First-principles data

formula, space group, system, method, remark, result, measured
Ir1 Mn5, P4/mmm, -, GGA-PBEsol, doubtful, crystallographic density Dx 11.01 g/cc; mean NN distance 2.444 Å; lattice parameter a 2.937 Å; lattice parameter c 8.161 Å; average distance from the Mn site to its first coordination shell 2.542 Å, -
In1 Na1 Sn1 Te4, I-4, -, HSE, -, crystallographic density Dx 4.641 g/cc; mean NN distance 2.819 Å; lattice parameter a 6.949 Å; lattice parameter c 11.37 Å; mean Na-site bond distance (CN = 4) 3.131 Å, -
Na2SnS2Te, Imm2, -, HSE, -, crystallographic density Dx 3.071 g/cc; mean NN distance 2.555 Å; lattice parameter a 4.344 Å; lattice parameter b 13.00 Å; lattice parameter c 6.826 Å; mean Na-site bond distance (CN = 4) 2.870 Å, -
Cr8 Ni1, I4/mmm, -, r²SCAN, -, crystallographic density Dx 7.814 g/cc; mean NN distance 2.407 Å; lattice parameter a 8.427 Å; lattice parameter c 2.841 Å; mean Ni-site bond distance (CN = 14) 2.624 Å, -
Al5 N3 P1 Sb1, R3m, -, r²SCAN, -, crystallographic density Dx 3.605 g/cc; mean NN distance 2.067 Å; lattice parameter a 3.171 Å; lattice parameter c 52.31 Å; mean Sb-site bond distance (CN = 4) 3.057 Å, -
Co1 Ni1 Pt2 Sc4, R-3m, -, r²SCAN, -, crystallographic density Dx 8.582 g/cc; mean NN distance 2.770 Å; lattice parameter a 4.548 Å; lattice parameter c 22.28 Å; mean Co-site bond distance (CN = 8) 2.778 Å, -
Co5 Ni2 Pt1, I4/mmm, -, GGA-PBEsol, -, crystallographic density Dx 11.37 g/cc; mean NN distance 2.469 Å; lattice parameter a 3.534 Å; lattice parameter c 14.20 Å; mean Co-site bond distance (CN = 12) 2.509 Å, -
Nb1 Ta1 Te4, R3m, -, r²SCAN+D3(BJ), -, crystallographic density Dx 8.107 g/cc; mean NN distance 2.791 Å; lattice parameter a 3.685 Å; lattice parameter c 40.98 Å; mean Te-site bond distance (CN = 3) 2.792 Å, -
Cd1 F6 Pb1, R-3, -, r²SCAN, -, crystallographic density Dx 7.422 g/cc; mean NN distance 2.143 Å; lattice parameter a 6.832 Å; lattice parameter c 7.199 Å; mean Cd-site bond distance (CN = 12) 2.611 Å, -
Fe2 Mn1 Zn3, Cmmm, -, GGA-PBEsol, -, crystallographic density Dx 8.198 g/cc; mean NN distance 2.564 Å; lattice parameter a 3.644 Å; lattice parameter b 10.91 Å; lattice parameter c 3.695 Å; mean Zn-site bond distance (CN = 12) 2.587 Å, -
Cr1 Mn2 S6 Sn1, R3, -, r²SCAN, -, crystallographic density Dx 4.093 g/cc; mean NN distance 2.455 Å; lattice parameter a 6.268 Å; lattice parameter c 16.92 Å; mean Sn-site bond distance (CN = 6) 2.592 Å, -
Hf1 Re1 Se3 Te1, Pm, -, r²SCAN+rVV10, -, crystallographic density Dx 8.677 g/cc; mean NN distance 2.589 Å; lattice parameter a 6.154 Å; lattice parameter b 3.528 Å; lattice parameter c 12.86 Å; conventional-cell β 90.50 °, -
Au2 Fe1 O8 Ru1, I-4, -, r²SCAN, -, crystallographic density Dx 7.633 g/cc; mean NN distance 1.801 Å; lattice parameter a 4.920 Å; lattice parameter c 12.20 Å; mean Au-site bond distance (CN = 8) 2.438 Å, -
Pt2 Se3 Te3 Zr1, P3m1, -, r²SCAN+D3(BJ), -, crystallographic density Dx 8.338 g/cc; mean NN distance 2.669 Å; lattice parameter a 3.850 Å; lattice parameter c 17.09 Å; mean Zr-site bond distance (CN = 6) 2.879 Å, -
B3 Ga2 In1 N6, P-62m, -, HSE06+D3, -, crystallographic density Dx 3.595 g/cc; mean NN distance 1.718 Å; lattice parameter a 5.200 Å; lattice parameter c 7.311 Å; mean In-site bond distance (CN = 3) 1.862 Å, -
Ir3 Mo1 Ta4, I4/mmm, -, r²SCAN, -, crystallographic density Dx 17.81 g/cc; mean NN distance 2.715 Å; lattice parameter a 4.655 Å; lattice parameter c 12.02 Å; mean Ta-site bond distance (CN = 8) 2.771 Å, -
NbNi2, Fd-3m, -1.6% biaxial strain in the (001) plane, r²SCAN, -, crystallographic density Dx 9.297 g/cc; mean NN distance 2.479 Å; shortest Ni nearest-neighbour distance 2.341 Å; longest Ni–neighbour distance in the first coordination sphere 2.382 Å; perpendicular strain ε⊥ along the (001) normal 1.797 %, -
Ag1 Al1 Pt1 Sc1, F-43m, -, r²SCAN, -, crystallographic density Dx 9.331 g/cc; mean NN distance 2.788 Å; lattice parameter a 6.438 Å; mean Ag-site bond distance (CN = 8) 2.788 Å, -
Al2 Ge1 N1 O1 Sc1, R-3m, -, r²SCAN, -, crystallographic density Dx 4.010 g/cc; mean NN distance 2.131 Å; lattice parameter a 3.163 Å; lattice parameter c 57.79 Å; mean Ge-site bond distance (CN = 3) 2.749 Å, -
Co3 Nb1 Si5, I-4m2, -, r²SCAN, -, crystallographic density Dx 5.649 g/cc; mean NN distance 2.344 Å; lattice parameter a 3.837 Å; lattice parameter c 16.38 Å; mean Nb-site bond distance (CN = 4) 2.403 Å, -
Al7 N2 P1 Sb4, R3m, -, r²SCAN, -, crystallographic density Dx 3.921 g/cc; mean NN distance 2.302 Å; lattice parameter a 3.958 Å; lattice parameter c 68.83 Å; mean N-site bond distance (CN = 4) 2.209 Å, -
In2S2Se, R-3m, -, rev-vdW-DF2, -, crystallographic density Dx 5.278 g/cc; mean NN distance 2.628 Å; lattice parameter a 3.884 Å; lattice parameter c 26.92 Å; mean In-site bond distance (CN = 6) 2.743 Å, -
HAlS2, Pmn21, -, r²SCAN+D3(BJ), -, crystallographic density Dx 2.390 g/cc; mean NN distance 1.872 Å; lattice parameter a 3.450 Å; lattice parameter b 7.674 Å; lattice parameter c 4.834 Å; mean Al-site bond distance (CN = 6) 2.411 Å, -
RuRhCo, P3m1, -, GGA-PBEsol, -, crystallographic density Dx 11.57 g/cc; mean NN distance 2.548 Å; lattice parameter a 2.651 Å; lattice parameter c 12.40 Å; mean Rh-site bond distance (CN = 12) 2.616 Å, -
CaTiIrAl, P-42m, -, r²SCAN, -, crystallographic density Dx 7.496 g/cc; mean NN distance 2.763 Å; lattice parameter a 6.515 Å; lattice parameter c 6.412 Å, -
La6HfNbBi10, P-31m, -, r²SCAN, -, crystallographic density Dx 9.721 g/cc; mean NN distance 3.155 Å; lattice parameter a 9.875 Å; lattice parameter c 6.461 Å; mean Hf-site bond distance (CN = 8) 3.070 Å, -
Be1 Hg3 S4, P-43m, -1.2% (001) biaxial strain, HSE, -, crystallographic density Dx 6.882 g/cc; mean NN distance 2.293 Å; shortest Hg nearest-neighbour distance 2.548 Å; longest Hg–neighbour distance in the first coordination sphere 2.556 Å; perpendicular strain ε⊥ along the (001) normal 1.530 %, -
Mg1 S16 W4 Zn3, C2, -, r²SCAN, -, crystallographic density Dx 4.635 g/cc; mean NN distance 2.305 Å; lattice parameter a 11.77 Å; lattice parameter b 15.60 Å; lattice parameter c 7.065 Å; conventional-cell β 125.8 °, -
CuAgC8P6, Cm, -, r²SCAN+D3(BJ), -, crystallographic density Dx 2.500 g/cc; mean NN distance 1.579 Å; lattice parameter a 12.89 Å; lattice parameter c 6.684 Å; conventional-cell β 120.1 °; average distance from the P site to its first coordination shell 1.569 Å, -
TaV3B4, Pm, -, r²SCAN, -, crystallographic density Dx 8.137 g/cc; mean NN distance 2.039 Å, -
In2Ga2PSb3, P-4m2, -, r²SCAN, -, crystallographic density Dx 5.375 g/cc; mean NN distance 2.637 Å; lattice parameter a 4.367 Å; lattice parameter c 12.40 Å; mean Ga-site bond distance (CN = 4) 2.660 Å, -
Al1 B4 Cr3, Pmmm, -, GGA-PBEsol, -, crystallographic density Dx 5.516 g/cc; mean NN distance 1.948 Å; lattice parameter a 2.902 Å; lattice parameter b 2.919 Å; lattice parameter c 8.040 Å; average distance from the Cr site to its first coordination shell 2.194 Å, "a = 2.96, b = 2.98, c = 8.01 Å (diffraction, on the paper's own axes)"